| Formula | Symmetry | System | Functional | Remark | Result | measured |
|---|---|---|---|---|---|---|
| W3VS7Se | P3m1 | +2% biaxial strain in the (0001) plane | PBE+D3(BJ) | - | DOS near EF (about ±0.4 eV) 0.172 states/eV per atom; spin polarisation near the Fermi level -26.75 %; largest local magnetic moment (spin contribution) 0.700 Bohr magnetons; E_strain 11.39 meV per atom; average in-plane normal stress (+ tensile, − compressive) 5.189 GPa | - |
| CoNi3Si8 | C2/m | uniaxial [010] strain of -0.5% | GGA-PBE | - | DOS near EF (about ±0.4 eV) 0.196 states/eV per atom | - |
| Co2FeAl | Cmmm | ordered Cmmm structure with 67% unlike-atom pairs | DFT-LDA | - | DOS near EF (about ±0.4 eV) 0.455 states/eV per atom; spin polarisation near the Fermi level -3.73 %; largest local magnetic moment (spin contribution) 2.856 Bohr magnetons | CoFe0.5Al0.5 (Pm-3m): ordered moment = 2.68 μB (film, 10 nm, for Fe, 300 K, XMCD sum rules) |
| FeZnTe2 | P-4m2 | - | GGA-PBEsol | doubtful | DOS near EF (about ±0.4 eV) 0.701 states/eV per atom | - |
| MnSn2 | Fddd | - | GGA-PBEsol | not the ground state | DOS near EF (about ±0.4 eV) 0.667 states/eV per atom; spin polarisation near the Fermi level -5.33 %; largest local magnetic moment (spin contribution) 2.492 Bohr magnetons | MnSn2 (tetragonal, I4/mcm): ordered moment = 2.33 μB (for Mn, 4.2 K) |
| Cr2MnAs3 | P-3m1 | - | SCAN | - | DOS near EF (about ±0.4 eV) 0.448 states/eV per atom; spin polarisation near the Fermi level 26.03 %; largest local magnetic moment (spin contribution) 3.337 Bohr magnetons | - |
| NiCo2Se4 | Fd-3m | - | MS2 | - | DOS near EF (about ±0.4 eV) 0.523 states/eV per atom | - |
| Ga2Al4N3Sb3 | P3m1 | at a pressure of 1.5 GPa | r²SCAN | - | DOS near EF (about ±0.4 eV) 0.262 states/eV per atom | - |
| LiMgZnMn3O8 | R3m | -0.75% biaxial strain in the (0001) plane | GGA-PBEsol | - | DOS near EF (about ±0.4 eV) 0.224 states/eV per atom; spin polarisation near the Fermi level -84.82 %; largest local magnetic moment (spin contribution) 2.189 Bohr magnetons; E_strain 1.307 meV per atom; average in-plane normal stress (+ tensile, − compressive) -2.474 GPa | - |
| TaNbCN | Amm2 | started as Pm | r²SCAN | - | DOS near EF (about ±0.4 eV) 0.398 states/eV per atom | - |
| TiMo3Se4Te4 | P3m1 | under biaxial strain of +2% in the (0001) plane, other dimensions fixed | PBE+rVV10L | - | DOS near EF (about ±0.4 eV) 0.332 states/eV per atom | - |
| Ta4WMoC6 | P3m1 | - | TPSS | - | DOS near EF (about ±0.4 eV) 0.394 states/eV per atom | - |
| Nb2PtNiSi2 | P2_1/m | - | GGA-PBE | - | DOS near EF (about ±0.4 eV) 0.520 states/eV per atom | - |
| TaW2Mo2C5 | P-6m2 | ordered P-6m2 structure with 7% unlike-atom pairs | DFT-LDA | - | DOS near EF (about ±0.4 eV) 0.297 states/eV per atom | - |
| TaNb3Co8 | P-4m2 | - | GGA-PBE | - | DOS near EF (about ±0.4 eV) 1.437 states/eV per atom | - |
| CuInSnO4 | Pmc21 | - | GGA-PBE | doubtful | DOS near EF (about ±0.4 eV) 0.149 states/eV per atom | - |
| orthorhombic TiNiSi | Pnma | at a pressure of 3 GPa | GGA-PBEsol | - | DOS near EF (about ±0.4 eV) 0.521 states/eV per atom | - |
| LaBi2 | Cmce | - | revTPSS | doubtful | DOS near EF (about ±0.4 eV) 0.439 states/eV per atom | - |
| Ta3WC2 | P-3m1 | P-3m1 order with 12% unlike pairs | GGA-PBEsol | - | DOS near EF (about ±0.4 eV) 0.327 states/eV per atom; energy relative to the P3m1 ordering 12.01 meV per atom | - |
| MgFe3Se4 | P-4m2 | ferromagnetic (110) planes stacked antiferromagnetically | DFT-LDA | - | DOS near EF (about ±0.4 eV) 0.763 states/eV per atom; largest local magnetic moment (spin contribution) 2.665 Bohr magnetons | - |
| Pt3LiPd | P2/m | - | DFT-LDA | - | DOS near EF (about ±0.4 eV) 0.827 states/eV per atom | - |
| TiSn3S8 | Pm | +0.8% biaxial strain in the (001) plane | PBE+D3(BJ) | - | DOS near EF (about ±0.4 eV) 0.130 states/eV per atom; E_strain 1.166 meV per atom; average in-plane normal stress (+ tensile, − compressive) 1.116 GPa | - |
| Ge5Sn | P2/m | +1.2% biaxial strain in the (001) plane | DFT-LDA | - | DOS near EF (about ±0.4 eV) 0.074 states/eV per atom | - |
| HfTiZr2Se8 | C222 | - | AM05 | - | DOS near EF (about ±0.4 eV) 0.282 states/eV per atom | - |
| HfVSe4 | Pc | - | DFT-LDA | - | DOS near EF (about ±0.4 eV) 0.479 states/eV per atom; spin polarisation near the Fermi level 61.42 %; largest local magnetic moment (spin contribution) 1.148 Bohr magnetons | - |
| InGaSeTe | Cm | (100)-plane biaxial strain: -0.5% | GGA-PBEsol | - | DOS near EF (about ±0.4 eV) 0.406 states/eV per atom; E_strain 0.489 meV per atom; average in-plane normal stress (+ tensile, − compressive) -0.561 GPa | - |
| Co3NiSi8 | R-3m | at a pressure of 20 GPa | DFT-LDA | - | DOS near EF (about ±0.4 eV) 0.241 states/eV per atom | - |
| Pd2Ni3 | Immm | NSP calculation | r²SCAN | doubtful | DOS near EF (about ±0.4 eV) 1.820 states/eV per atom | - |
| cubic platinum dibismuthide | - | - | r²SCAN | - | DOS near EF (about ±0.4 eV) 0.328 states/eV per atom; energy relative to the P31m phase -42.62 meV per atom | - |
| HfZr2N3 | Cmcm | (001)-plane biaxial strain: -3% | GGA-PBEsol | - | DOS near EF (about ±0.4 eV) 0.287 states/eV per atom; E_strain 48.90 meV per atom; average in-plane normal stress (+ tensile, − compressive) -24.09 GPa | - |
| Pt3Pd4NiSi8 | Pm | uniaxial [100] strain of +1.5% | r²SCAN | - | DOS near EF (about ±0.4 eV) 0.240 states/eV per atom | - |
| Ta3Ir2Co6Al | Cm | at a pressure of 12 GPa | GGA-PBEsol | - | DOS near EF (about ±0.4 eV) 1.057 states/eV per atom | - |